Calculated properties

| formula | space group | system | functional | calculated band gap [eV] | observed |
|---|---|---|---|---|---|
| Na2Ta4O11 | R-3c | on the r2SCAN structure | G0W0@r2SCAN, plus r2SCAN's shift by spin-orbit coupling | 5.2 | band gap 4.3 eV (powder) |
| Ruddlesden–Popper Ti2Sr3O7 | I4/mmm | structure from r2SCAN relaxation | HISS | 4.2 | band gap 3.2 eV (layered perovskite) |